DFT results

HSE06 on r²SCAN geometries run on elemental silicon (Si) [Fd-3m, #227], substitutional Bi on the Si site at the interstitial-type Frank partial dislocation, Burgers vector 1/3⟨111⟩, line along ⟨110⟩, fault plane (111), core structure: 5/7 ring, with every atom fourfold, one defect per 15.4 Å of line (remark: not checked against measurements) finished: ground-state charge of the core-segregated defect with E_F at the middle of the band gap = 1 e, lowest-formation-energy charge state in the bulk crystal, E_F at midgap = 1 e, ε(+1/0) − E_VBM,bulk at the core = 0.72 eV
DFT-r2SCAN run on HfO2 with the monoclinic P21/c crystal structure, epitaxial constraint: polar phase (011), biaxial strain 0%, orientation chosen by lowest energy for this phase (remark: not checked against measurements) finished: energy referenced to the polar Pca21 film = 46.6 meV per formula unit
transition-state theory on rev-vdW-DF2//r²SCAN+rVV10 run on clean TiN(100) surface, reaction Ru(EtCp)(dmpd) → Ru(dmpd)* + EtCp* (Ru(EtCp)(dmpd) = (2,4-dimethylpentadienyl)(ethylcyclopentadienyl)ruthenium) at a full inhibitor layer of butylphosphonic acid (bound by BuPO3H2 → PC4H10O3* + ½ H2; 5.6 per nm²), 1.78 nm² supercell, gas pressure 10 Pa (remark: not checked against measurements; a surface atom is drawn up, over an unknown barrier; from a constrained structure, not a true saddle; its electronic state is in doubt; with estimated vibrations) finished: base-10 logarithm of the unimolecular rate constant from the adsorbed state in s⁻¹ at 250 °C = -95.1
harmonic transition-state theory on rev-vdW-DF2 run on Al(CH3)Cl* → Al(CH3)* + Cl* on Rh(111) (remark: this method missed its lab check on barriers; the saddle is mainly another motion than the bond's breaking) finished: log10(k_f/s⁻¹) at 200 °C = 10.9, log10(k_f/s⁻¹) at 300 °C = 11.2, log10(k_f/s⁻¹) at 400 °C = 11.3, log10 of the reverse rate constant in s⁻¹ at 300 °C, per site at unit coverages = 9.7
r²SCAN with a full core hole run on amorphous form of InGaZnO4, O atom (neighbours Zn at 1.89 Å (which has 3 O), Zn at 1.98 Å (4 O), Zn at 2.00 Å (4 O), Zn at 2.00 Å (4 O)), pristine, quenched model 1, 1 eV broadening, energies calibrated against the measured ZnO peak (remark: such values missed their lab check; a learned potential made the glass) finished: rising-edge energy at 0.25 Mb in the O K-edge absorption spectrum = 531.88 eV, O K-edge XAS centroid (528–548 eV) = 538.73 eV, photon energy of the 1st of 3 absorption maxima at the oxygen K edge = 535.3 eV, O K-edge XAS peak position (peak 2 of 3) = 537.8 eV, position of the 3rd of 3 oxygen K-edge X-ray absorption peaks = 545.3 eV
ωB97X-D3(BJ) run on gaseous BClI⁺, singlet, cation of: chloroiodoboron finished: zero-point energy = 0.141 eV
PBE0-D3(BJ)//ωB97X-D3(BJ) run on gas-phase ion-pair formation e⁻ + AlMe3(OH2) → AlMe3⁻ + H2O⁺ + e⁻ (remark: not checked against measurements) finished: E_th (thermochemical, 0 K) = 13.04 eV
r²SCAN+rVV10 run on clean ruthenium (0001) surface, reaction HfCp2Cl2 → C10H9Cl2Hf* + H* (by C-H scission; HfCp2Cl2 = dichlorobis(cyclopentadienyl)hafnium) at a full inhibitor layer of acetic acid (bound by AcOH → C2H3O2* + ½ H2; 7.6 per nm²), 1.57 nm² periodic slab model (remark: not checked against measurements; a surface atom is drawn up, over an unknown barrier; from a constrained structure, not a true saddle) finished: transition-state energy referenced to the reactants at infinite separation = 5.60 eV, activation barrier from the adsorbed state = 6.07 eV, ΔE_TS, inhibited minus uninhibited surface, each at its best site = 7.70 eV
HSE06//r²SCAN+rVV10 run on 4H-SiC(0001) with 1 ML of OH atop Si, after OH-to-F exchange at 12.2 sites per nm², reaction OH(surface) + 1/2 F2(g) → F(surface) + 1/2 O2(g) + 1/2 H2(g), in-plane supercell area: 0.98 nm2 (remark: r2SCAN+rVV10 missed its lab check on metals; a rebuilt layer, which a real surface needn't reach; on the hexagonally stacked one of this polytype's two terraces; the starting surface has a lower form) finished: average reaction energy from zero to this coverage = -0.55 eV
DFT-PBEsol run on rock salt Al0.67Sc0.33N with compensating vacancies on 4.17% of the cation sites and compensating vacancies on 4.17% of the N sites, unstressed, disorder represented by a single Al30Sc16N46 quasirandom cell finished: a-axis lattice constant = 4.222 angstrom
r²SCAN+rVV10 run on initially bare Ge(100), with buckled dimers (p(2×2)), after adsorbing 7.8 Br per nm², removal of one surface atom as GeBr2(g), 1.28 nm² cell (remark: not checked against measurements; a rebuilt layer, which a real surface needn't reach; an upper bound) finished: minimum removal energy over the sites sampled, any ligands coming from the surface = 0.98 eV
rev-vdW-DF2 run on Al(CH3)2Cl on Al-terminated θ-CuAl2(001) with 10.9 preadsorbed N atoms per nm², periodic surface cell of 1.46 square nanometres (remark: this method missed its lab check on clean surfaces; the surface itself rearranges; may include a further rebuilding of the surface; it binds differently on the clean surface) finished: change in adsorption energy relative to the clean surface (positive = weaker binding) = -0.86 eV
r²SCAN+rVV10 run on InCl3 adsorbed on α-cristobalite SiO2(101) with 2.4 × 10¹⁴ OSiMe3 and 2.4 × 10¹⁴ OH per cm², molecularly adsorbed at 0.61 per nm² (remark: not checked against measurements; distant slab atoms move, so it may depend on the cell's size; one of several forms of this termination; counts from the monomer, though the vapour can be largely dimers) finished: adsorbate binding energy E_b (more negative = stronger binding) = -1.21 eV
r²SCAN-D4//ωB97X-D3(BJ) run on the gas-phase dissociation CaMe2 → CaMe + CH3 (remark: not checked against measurements) finished: bond dissociation energy (BDE) at 0 K = 1.92 eV
DFT-r2SCAN run on YGaI [P-3m1, #164] (remark: without dispersion, so weakly bound layers or chains may lie too far apart) finished: cell parameter a = 4.180 angstrom, c = 11.802 angstrom; vs experiment: a = 4.179, c = 11.434 Å (experimental cell quoted from ICSD 417149)
HISS run on a-HfO2 overlayer on an a-SiO2 underlayer, heterointerface 2 (remark: one small model of the interface; the same calculation in HSE06 missed its lab check) finished: VBO, E_VBM(a-HfO2) − E_VBM(a-SiO2) = 0.58 eV, conduction-band discontinuity ΔE_c, amorphous SiO2 minus amorphous HfO2 = 1.61 eV
DFT-r2SCAN run on substitutional Mn at the Al site of the Σ5 (310)[001] symmetric tilt grain boundary in CsCl-type RhAl, area per solute atom of 0.84 nm² (remark: not checked against measurements) finished: change in ideal work of separation per segregant atom, Rice-Wang thermodynamic model, segregant remaining at its as-fractured site (negative if embrittling) = 0.10 eV, solute-induced change in work of separation, without solute migration to a more stable surface site = 0.02 J m-2, solute segregation energy to the free surface of RhAl, substitutional bulk reference, no migration to another surface site after cleavage (negative favours segregation) = 0.03 eV
r²SCAN + spin-orbit coupling + Boltzmann transport with a constant mean free path run on Zr2Si [I4/mcm], r2SCAN structure (remark: not checked against measurements) finished: three-axis average of the transverse orbital MR at a field-mean free path product of 100 T nm = 2.0 %, three-axis average of the transverse orbital MR at a field-mean free path product of 1000 T nm = 64 %, orbital Δρ_∥/ρ_0 averaged over three axes at Bℓ = 100 T·nm = 0.80 %, orbital Δρ_∥/ρ_0 averaged over three axes at Bℓ = 1000 T·nm = 13 %
HSE06 on r²SCAN geometries run on amorphous phase of In-Ga-Zn-O with 1:4:1 cation stoichiometry, Ga atom (bonded to 5 O at 1.84 to 2.04 Å), quenched structure 1, no defects (remark: such values missed their lab check; a learned potential made the glass) finished: ⁷¹Ga quadrupole coupling C_Q (eQV_zz/h) = 24.7 MHz
DFT-r2SCAN run on tetragonal HfO2 in P42/nmc with W at 12.5% of the cation sites and cation vacancies at 6.25% of the cation sites for charge neutrality, unstressed, disorder represented by a single Hf26W4O64 quasirandom cell (remark: not checked against measurements; the tetragonal cell is distorted, and is tetragonal only on average) finished: smallest of the three pseudocubic lattice parameters = 5.063 angstrom, b_pc (a_pc ≤ b_pc ≤ c_pc) = 5.114 angstrom, pseudocubic long-axis length = 5.158 angstrom
scalar-relativistic PBE0 run on pair of neutral Br and Lu atoms in vacuum, lowest-lying state found, measured from the free-atom dissociation limit (remark: not checked against measurements) finished: interaction energy at a separation of 0.8 Å = 508.3 eV, interaction energy at a separation of 0.9 Å = 315.4 eV, interaction energy at a separation of 1 Å = 200.0 eV, interaction energy at a separation of 1.1 Å = 128.5 eV, interaction energy at a separation of 1.2 Å = 84.53 eV, interaction energy at a separation of 1.3 Å = 56.18 eV
transition-state theory with Eckart tunneling on r²SCAN-D4//ωB97X-D3(BJ) run on MoO2I2 + HCl → MoO(OH)ClI2 (addition, gas phase) (remark: not checked against measurements; part of the path wasn't followed, so the barrier may be higher; may be far slower at low pressure) finished: log₁₀ of the second-order rate constant (cm³ molecule⁻¹ s⁻¹) in the infinite-pressure limit at 100 °C = -19.4, log₁₀ of the second-order rate constant (cm³ molecule⁻¹ s⁻¹) in the infinite-pressure limit at 200 °C = -18.1, log₁₀ of the second-order rate constant (cm³ molecule⁻¹ s⁻¹) in the infinite-pressure limit at 300 °C = -17.3, log₁₀ of the second-order rate constant (cm³ molecule⁻¹ s⁻¹) in the infinite-pressure limit at 400 °C = -16.7
rev-vdW-DF2 run on bare Ir(111) substrate, ordered monolayer of the thiol C4H10S (R-SH → RS* + ½ H2, R = butyl), 1-molecule cell, 5.24 molecules/nm² (remark: not checked against measurements; a thicker slab probably binds a little more strongly) finished: SAM formation energy per molecule vs the unfunctionalized surface and gas-phase precursor (negative if exothermic) = -1.88 eV, areal reaction energy ΔE/A (uncoated surface and gas as reference, ΔE < 0 favorable) = -9.9 eV/nm²
G₀W₀@r²SCAN + r²SCAN relaxation energies run on sinoite (disilicon dinitride oxide), Ti_Si defect (remark: less sure for a partly filled d or f shell; a charge may not be stable; the host's gap may be too narrow; not converged with the cell's size; not checked against measurements) finished: (2-/1-) CTL above the VBM = 6.83 eV
DFT-r2SCAN run on vacant O site near the interface of orthorhombic-phase Hf0.5Zr0.5O2(100) on amorphous Al2O3, 0.0 Å from interface 1 in a-Al2O3, coordinated by 2 Al, 1 Hf and 1 Zr (remark: one site in one model; a lower structure may be missing; the same calculation in HSE06 missed its lab check) finished: thermodynamic transition level (+2/+1) with respect to the valence band maximum of orthorhombic Hf0.5Zr0.5O2 = 3.41 eV
rev-vdW-DF2//r²SCAN+rVV10 run on amorphous Ta2O5 with 4.7 OH per nm², reaction O-H* + HfCl4 → O-HfCl3* + HCl at a full inhibitor layer of (dimethylamino)trimethylsilane (bound by SiMe3(NMe2) + H* → SiC3H9* + C2H7N; 3.9 per nm²), 1.27 nm² cell (remark: not checked against measurements; a higher saddle may lie on the way; an unconfirmed saddle; one patch of a glass that a learned potential made; the slab has a lower form) finished: transition-state energy referenced to the reactants at infinite separation = 2.74 eV, activation barrier from the adsorbed state = 3.14 eV, ΔE_TS, inhibited minus uninhibited surface, each at its best site = 3.87 eV
rev-vdW-DF2 run on bare W(110) substrate, ordered monolayer of the thiol C8H18S (R-SH → RS* + ½ H2, R = octyl), 1-molecule cell, 4.72 molecules/nm² (remark: this kind of calculation missed its lab check; such changes were mostly too negative) finished: work function difference (coated minus uncoated) = -2.06 eV
harmonic transition-state theory on optB88-vdW//rev-vdW-DF2 run on decomposition of surface-bound Mo(N(CH3)2) to adsorbed Mo and adsorbed N(CH3)2 on molybdenum (111) (remark: the same calculation in rev-vdW-DF2 missed its lab check on barriers) finished: log10(k_f/s⁻¹) at 200 °C = 2.0, log10(k_f/s⁻¹) at 300 °C = 3.9, log10(k_f/s⁻¹) at 400 °C = 5.2, log10 of the reverse rate constant in s⁻¹ at 300 °C, per site at unit coverages = 5.6
r²SCAN-D4//ωB97X-D3(BJ) run on dissociative ionization of gaseous SiH(NSi2H6) into Si(NSi2H6) + H⁺ + 2 e⁻ by electron impact (remark: not checked against measurements) finished: E_th (thermochemical, 0 K) = 16.66 eV
PBEsol on r²SCAN+rVV10 geometries run on silicon on the hafnium sublattice at the 90-degree head-to-tail (011) domain wall in Pca21-phase HfO2, (a,c,b) twin with b and c interchanged, q = 0, defect site (0, 0, 0) in the nonpolar reference cell, 1 defect per 74 Å² of DW, DW migration with each O staying inside its cation tetrahedron (remark: not checked against measurements; the wall slides freely from some places; only estimated from the clean wall's barrier) finished: overall DW propagation barrier across the defect site (easier direction) = 0.562 eV, highest overall energy barrier for domain-wall motion past the defect in the harder direction = 0.563 eV
RPBE-D3(0) on r²SCAN+rVV10 geometries run on lone Se atom on a substrate-free monolayer of hexagonal BN with one vacant B site (remark: barely checked against measurements) finished: energy required to remove the atom from its most stable site to the free-atom state = 5.43 eV, energy relative to an adatom on the pristine sheet (at its deepest site) = -5.03 eV
LAK run on BaAlGeF [P4/nmm], r2SCAN structure finished: product of bulk resistivity and electron mean free path for current along a, with constant mean free path = 60.9 ×10⁻¹⁶ Ω m², (ρ₀λ)_c, constant mean free path = 30900 ×10⁻¹⁶ Ω m², ρλ (constant λ, from direction-averaged σ) = 91.2 ×10⁻¹⁶ Ω m²